In experiments on LiGaO2 (Pna21), the band gap is 5.6 eV (powder, optical band gap). Within HSE06@PBE, lithium gallate (space group P41212) is found to have a computed band gap of 5.05 eV.
MoNb3O6 (space group R3) was studied in LDA (remark: doubtful: it includes the strain energy of another functional's geometry), where its energy of formation equals -2.46 eV/atom.
Within PET-MAD-S 1.6 (machine-learned potential), Al2C2Hf3Ti (space group P3m1) is found to have a lowest optical phonon at the zone centre (negative if imaginary) of 61.46 cm⁻¹.
In the lab, unstrained SiC (phase not stated) shows an electron mass of 0.6 m_e. Within PBEsol, 14H-silicon carbide (-3.6% biaxial strain in the (0001) plane) is found to have a mean electron mass of 0.52 m_e.
Within r2SCAN, F2GeO4V2 (space group Pnma) is found to have a largest spin moment on one atom of 1.523 μB.
CoOPdSe (space group R3m) was studied in WC, where its density of states within about 0.2 eV of the Fermi level equals 0.659 states/eV per atom and its mean Fermi velocity equals 2.076 10⁵ m/s.
Within PBE, a nanosheet of MoTe4W is found to have an electron affinity of 3.70 eV.
SeTe3Zn4 (space group P3m1) was studied in PET-OMAD-S (machine-learned potential) (remark: without LO-TO splitting), where its top optical phonon equals 218 cm-1.
Within r2SCAN+rVV10, cupric oxide (space group Cmce) is found to have a longest distance from O to its first shell of neighbours of 1.965 Å.
AuMn2Pd (space group Pmmm) was studied in PBE, where its energy of formation equals -0.18 eV/atom.
Within PBEsol, rhombohedral Ba2BiO6Ta (+1% biaxial strain in the (0001) plane) is found to have a mean electron mass of 0.47 m_e.
NbRu4Ta2Ti (space group Cmmm) was studied in PBEsol, where its density of states within about 0.2 eV of the Fermi level equals 0.920 states/eV per atom.
Within PBE, AlInO3 (space group R3m) (remark: doubtful) is found to have a hole mass (harmonic mean over directions) of 1.518 m_e.
Within SevenNet-l3i5+D3(BJ) (machine-learned potential), BaO6SnTi2 (space group Amm2) (remark: without LO-TO splitting) is found to have a top optical phonon of 641 cm-1.
CuNaTe2Zn (space group P-4m2) was studied in SCAN, where its volume equals 25.3 Å³/atom.
Within PBE, Bi2O6ScY (space group P3m1) is found to have an energy of formation of -2.25 eV/atom.
Ta8C5 (space group R-3m) (-1.5% uniaxial strain along [0001]) was studied in PBE, where its volume equals 13.2 Å³/atom.
Ge3Si (space group C2/m) (+2% uniaxial strain along [001]) was studied in Tersoff (force field), where its energy relative to the unstrained cell equals 3.834 meV/atom and its uniaxial stress, positive in tension equals 2.801 GPa.
AlCu2GaO4 (space group P-3m1) was studied in PBEsol, where its volume equals 10.4 Å³/atom.
Within r2SCAN, Mg5O6Zn (space group Cmmm) is found to have a hole mass (harmonic mean over directions) of 0.837 m_e.
NbO8SnZr2 (space group Amm2) was studied in MACE-MPA-0 (machine-learned potential), where its volume equals 11.8 Å³/atom.
A nanosheet of germanium monosulfide was studied in PBEsol (remark: doubtful: it relaxed to a cell whose proportions differ from the given one's by over 8%), where its electron affinity equals 3.30 eV.
A nanosheet of PtSe4Sn (+0.75% biaxial strain in its plane) was studied in PBEsol, where its computed smallest direct gap equals 1.289 eV.
cubic magnesium stannide (on the lattice of Mg2Pb) was studied in vdW-DF2, where its lowest optical phonon at the zone centre (negative if imaginary) equals 132.7 cm⁻¹.
Within PBE+D3(BJ), Mo2NbSe8W (space group Pmm2) (-1.6% biaxial strain in the (010) plane) is found to have a volume of 19.5 Å³/atom.
When unstrained Bi2Te3 (tellurobismuthite, R-3m) is measured, the band gap is 0.15 eV. Within LDA, bismuth telluride (space group R-3m) (-1% biaxial strain in the (0001) plane) is found to have a computed band gap of 0.26 eV.
Within PBE, CCo4Sr (space group Pnma) is found to have a net moment of 0.60 μB/atom.
Within SevenNet-l3i5 (machine-learned potential), B2MgMn2 (space group Cmmm) (remark: without LO-TO splitting) is found to have a top optical phonon of 871 cm-1.
Within WC, Ga3PAs2 (space group P3m1) is found to have a volume of 22.2 Å³/atom.
Within PBEsol, Pt6Si5 (space group P21/m) (-1% uniaxial strain along [010]) is found to have a volume of 15.1 Å³/atom.
ReS4Se4W3 (space group P3m1) (-2% biaxial strain in the (0001) plane) was studied in PBE+D3(BJ), where its computed band gap equals 0.00 eV.
GaLi2O4V (space group C2/m) was studied in PBEsol, where its density of states within about 0.2 eV of the Fermi level equals 0.343 states/eV per atom, its spin polarisation near the Fermi level equals 99.98 % and its largest spin moment on one atom equals 1.446 μB.